Calculated properties

When Ag3BO3 (silver orthoborate) (No. 167) is calculated with PBE (remark: doubtful), the lattice constant c is 14.44 Å. Measurements on it find a = 9.878, c = 13.512 Å (diffraction).
We ran r2SCAN on B substituting for C in MoSiC2 (P-4m2) (25% B) and found that its lattice constant c is 4.759 Å, its mean distance from the doped site to its 4 nearest neighbours is 2.095 Å and its change in volume per atom is 3.711 %.
We ran PBEsol on Ga substituting for Si (site 1 of 2) in GeSi3O8 (P-4) (1 in 6) and found that its lattice constant c is 7.640 Å, its mean distance from the doped site to its 4 nearest neighbours is 1.826 Å and its change in volume per atom is 2.325 %.
When BN (P-6m2) is calculated with r2SCAN+rVV10 (remark: doubtful), the lattice constant c is 6.507 Å. In the lab, it shows a = 2.504, c = 6.661 Å (α, hexagonal).